Computed values

Compound & Space group & System & measured & Theory & Remark & Mean atomic volume [A^3/atom] \\
\hline
orthorhombic Ni2 Pd1 Ti6 W3 & #71 & - & - & SevenNet-l3i5 (machine-learned potential) & - & 15.2 \\
Cu2InGaSe4 & I-42m & - & - & r2SCANh & - & 23.1 \\
monoclinic Br4 Li1 Na1 Sr1 & #8 & 4 GPa & - & PBEsol & - & 25.1 \\
tetragonal Co1 Pt7 & #139 & - & - & HSE06 & - & 14.9 \\
Au2TeS & Cmc21 & - & - & AM05 & doubtful: it relaxed to a cell whose proportions differ from the given one's by over 8% & 23.2 \\
Ba2ZnH6 & P-3m1 & +2.4% biaxial strain in the (0001) plane & - & PBEsol+D3(BJ) & - & 12.6 \\
rutile GeO₂ & #136 & - & volume = 9.23 Å³/atom (diffraction) & PBEsol & - & 9.5 \\
orthorhombic Hf1 N3 Sc2 & #71 & - & - & r2SCAN+rVV10 & - & 11.4 \\
tetragonal Ga1 Ti3 Zn2 & #123 & - & - & AM05 & - & 14.9 \\
cubic Cd1 Hf3 N4 & #221 & - & - & PBEsol & - & 11.7 \\
monoclinic C3 Cd1 Li2 Ti6 & #8 & - & - & GAM & - & 14.9 \\
hexagonal Cu1 In1 Ti1 & #194 & - & - & vdW-DF-C09 & - & 16.3 \\
rhombohedral Al1 Cu2 La1 & #166 & - & - & PET-MAD-S 1.6 (machine-learned potential) & - & 19.6 \\
rhombohedral C1 N3 Zr4 & #166 & 3 GPa & - & PET-MAD-S 1.6 (machine-learned potential) & - & 12.2 \\
rhombohedral Ac1 K1 Se2 & #166 & (0001) biaxial strain, ε = -2% & - & PET-MAD-S 1.6 (machine-learned potential) & - & 33.0 \\
rhombohedral ordered Mg₀.₈Zn₀.₂Se & #160 & 1.5 GPa & - & mBEEF & - & 24.9 \\
Mg4SSe3 & Pm-3m & +1.6% uniaxial strain along [110] & - & PET-OMAD-S (machine-learned potential) & - & 19.7 \\
trigonal Al6 As3 N1 P2 & #156 & - & - & PBEsol & - & 19.8 \\
Al3As2Sb & P3m1 & - & - & r2SCAN & - & 25.0 \\
monoclinic ordered Zn₀.₅Cd₀.₅Sb₂ & #7 & - & - & GAM & - & 36.8 \\
A7 Sb & - & - & volume = 30.14 Å³/atom (diffraction) & r2SCAN & - & 31.6 \\
3R-GaSe & - & uniaxial [112̄0] strain of +0.8% & unstrained GaSe (P63/mmc): volume = 24.13 Å³/atom (diffraction) & rVV10 & - & 25.7 \\
rhombohedral La1 O2 Y1 & #166 & 4.5 GPa & - & r2SCAN & - & 20.0 \\
orthorhombic Ga2 N4 Si1 Zn1 & #25 & - & - & r2SCAN & - & 10.9 \\
monoclinic Ag2 Ba1 Se3 Sr1 & #8 & - & - & r2SCAN & - & 27.3 \\
hexagonal Cu1 Hf1 In1 & #186 & - & - & SevenNet-l3i5 (machine-learned potential) & doubtful: it relaxed to a cell whose proportions differ from the given one's by over 8% & 18.6 \\
orthorhombic C4 V3 Zr1 & #25 & - & - & HSE06 & - & 12.2 \\
monoclinic Bi1 Sb1 Se2 Te1 & #11 & - & - & rVV10 & - & 31.1 \\
Ni2AuIn3 & Cmmm & - & - & r2SCAN & - & 18.7 \\
FeB-type TiSi & #62 & - & - & BEEF-vdW & - & 14.8 \\
HfSnO4 & I-4m2 & -0.8% biaxial strain in the (110) plane & - & PBEsol & - & 13.8 \\
trigonal C3 Ti4 V2 & #157 & - & - & SCAN & - & 12.2 \\